Computed values

| compound | space group | system | method | remark | result | observed |
|---|---|---|---|---|---|---|
| rhombohedral LaOH | No. 166 | at the lattice parameters of AcOH | DFT-HSE06 | - | calculated smallest direct gap 4.625 eV | - |
| CaZnOSe | P63mc | - | DFT-HSE06 | - | calculated smallest direct gap 3.151 eV | - |
| trigonal BaLi₂Se₂ | No. 164 | - | DFT-HSE06 | - | calculated smallest direct gap 3.823 eV | - |
| cubic GaIrTiMg | No. 216 | -1% uniaxial deformation along [111] | DFT-HSE06 | - | calculated smallest direct gap 1.757 eV; energy relative to the unstrained cell 1.495 meV/atom; uniaxial stress, positive in tension -3.100 GPa | - |
| zinc-blende magnesium selenide | - | (110) biaxial strain, ε = +2% | WC | - | calculated smallest direct gap 2.259 eV | unstrained MgSe (zinc blende, F-43m): band gap = 4.05 eV (300 K) |
| wolframite-type scandium niobate | No. 13 | +2% uniaxial deformation along [001] | DFT-HSE06 | - | calculated smallest direct gap 5.128 eV; energy relative to the unstrained cell 3.223 meV/atom; uniaxial stress, positive in tension 4.517 GPa | ScNbO4 (P2/c): optical gap = 4.8 eV (from a fit with excitons, not a Tauc plot, at room temperature, by diffuse reflectance, on a powder) |
| trigonal GaAl₃AsBi₃ | No. 156 | at the lattice parameters of GaAl₃AsSb₃ | HISS+SOC | doubtful | calculated smallest direct gap 0.366 eV | - |
| trigonal GaSiO₃ | No. 162 | - | DFT-r2SCAN | - | calculated smallest direct gap 4.384 eV | - |
| orthorhombic ordered Ge₀.₂Si₀.₈C | No. 44 | - | DFT-r2SCAN | - | calculated smallest direct gap 1.708 eV | - |
| rhombohedral Hg₂Pb₃SSe₄ | No. 160 | at the lattice parameters of Cd₃Hg₂SSe₄ | DFT-HSE06 | - | calculated smallest direct gap 1.046 eV | - |
| rhombohedral BeMg₃S₂Se₂ | No. 160 | - | HSEsol | - | calculated smallest direct gap 3.460 eV | - |
| trigonal K₆O₂Se | No. 162 | - | DD-r2SCANH+SOC | - | calculated smallest direct gap 3.318 eV | - |
| monoclinic Al₄GaInN₃P₃ | No. 8 | +1.5% uniaxial deformation along [100] | r2SCAN0+SOC | - | calculated smallest direct gap 2.013 eV; energy relative to the unstrained cell 1.987 meV/atom; uniaxial stress, positive in tension 2.737 GPa | - |
| rhombohedral ordered In₀.₈Al₀.₂N | No. 160 | -4.5% uniaxial deformation along [1-100] | DFT-HSE06 | - | calculated smallest direct gap 0.848 eV; energy relative to the unstrained cell 15.67 meV/atom; uniaxial stress, positive in tension -7.303 GPa | - |
| orthorhombic ordered Cd₀.₈Zn₀.₂Te | No. 44 | - | Hartree-Fock | - | calculated smallest direct gap 7.406 eV | Cd0.8Zn0.2Te (alloy, F-43m): optical gap = 1.57 eV (300 K, transmission cut-on energy, optical transmission) |
| chalcopyrite CdSiAs2 | I-42d | - | revPBE0 | - | calculated smallest direct gap 2.127 eV | band gap = 1.55 eV |
| orthorhombic ordered Hf₀.₅Ti₀.₅SiO₄ | No. 21 | -1.5% uniaxial deformation along [010] | DD-PBE0 | - | calculated smallest direct gap 4.770 eV | - |
| tetragonal Ag₂BaF₈ | No. 97 | - | DFT-HSE06 | - | calculated smallest direct gap 3.960 eV | - |
| cubic BiAuBa₂ | No. 225 | - | DFT-PBEsol | - | calculated smallest direct gap 0.712 eV | - |
| trigonal scandium oxysulfide | No. 164 | - | DFT-HSE06 | - | calculated smallest direct gap 3.931 eV; hole mass (harmonic mean over directions) 0.684 m_e | - |
| Rb4OBrI | I4mm | - | DFT-HSE06 | - | calculated smallest direct gap 1.859 eV; hole mass (harmonic mean over directions) 1.296 m_e | - |
| rhombohedral ordered ZnGa₁.₅In₀.₅O₄ | No. 166 | - | DFT (LDA) | - | calculated smallest direct gap 2.034 eV | - |
| rhombohedral Ca₃Sb₂S₄Te₂ | No. 166 | (0001) biaxial strain, ε = -1.5% | TPSS | - | calculated smallest direct gap 1.253 eV | - |
| cubic HgSrKSb | No. 216 | - | WC | - | calculated smallest direct gap 0.946 eV | - |
| CsPdO6Br | P312 | on the lattice of CsPdO6I | DD-RSH-CAM | - | calculated smallest direct gap 4.434 eV | - |
| monoclinic ordered Hg₀.₂₅Zn₀.₇₅Se₀.₅Te₀.₅ | No. 6 | - | DFT-PBEsol | doubtful: the gap is so narrow that the bands may be crossed or inverted | calculated smallest direct gap 0.069 eV | - |
| monoclinic Bi₂Ba₂O₂Te₃ | No. 12 | at the lattice parameters of Ba₂Bi₂O₂Se₃ | DD-r2SCANH | - | calculated smallest direct gap 1.847 eV | - |
| rhombohedral ordered Mg₀.₅Zn₀.₅O | No. 166 | +1.6% uniaxial deformation along [0001] | DFT-r2SCAN | - | calculated smallest direct gap 2.851 eV | Mg0.5Zn0.5O (alloy, P63mc): band gap = 4.5 eV (film) |
| Ca4Se2BrCl3 | Cm | - | HISS | - | calculated smallest direct gap 4.820 eV | - |
| trigonal ordered Mg₀.₂₅Zn₀.₇₅Se | No. 156 | - | DFT-HSE06 | - | calculated smallest direct gap 2.590 eV | - |
| Mo2SSe2Te | R3m | -2.4% biaxial strain in the (0001) plane | HSE06+D3(BJ) | - | calculated smallest direct gap 1.392 eV | - |
| orthorhombic HgCd₂STe₂ | No. 44 | - | GW (G0W0 from HSE06) | - | calculated smallest direct gap 0.987 eV | - |